Experimentally, MgSiO3 (P21/c) has a volume of 10.61 Å³/atom (diffraction). When clinoenstatite (MgSiO3) (P21/c) is calculated with PBE, the atomic volume is 10.8 Å³ per atom. We ran WC on NbTi4N5 (R-3m) (-0.8% strain applied along the [0001] axis) and found that its DOS within ~0.2 eV of E_F is 0.429 states/eV per atom. We ran MACE-MPA-0 (machine-learned potential) on WTeO6 (P4mm) and found that its G_H is 111.9 GPa, its aggregate Young's modulus Y (VRH) is 276.4 GPa, its C11 is 326.9 GPa, its C12 is 197.1 GPa, its C13 is 12.32 GPa and its C33 is 470.2 GPa. We ran PBEsol on HfZr3O8 (Pmm2) (+2% strain applied along the [001] axis) and found that its strain energy is 3.561 meV atom⁻¹ and its tension-positive uniaxial stress is 5.497 GPa. When PdS (P42/m) at ambient pressure is measured, the band gap is 1.6 eV. We ran HSE03 on vysotskite (PdS) (P42/m) (at p = 6 GPa) and found that its theoretical band-gap energy is 0.69 eV. We ran HSE06@PBE on Zr2GeSiO8 (I-4) (+2% equibiaxial strain in (100), other strain components zero) and found that its theoretical band-gap energy is 5.77 eV. When Ga3Al2InN3P3 (P31m) (+3% biaxial strain in the (11-20) plane) is calculated with PET-MAD-S 1.6 (machine-learned potential), the strain energy is 20.63 meV atom⁻¹ and the average of the two in-plane principal stresses (tension taken as positive) is 6.626 GPa. In the lab, AlN (P63mc) shows a bulk modulus of 208 GPa (wurtzite, powder, high-pressure XRD). When 2H-AlN is calculated with PET-OMAD-S+D3(BJ) (machine-learned potential), the bulk elastic modulus is 202 GPa.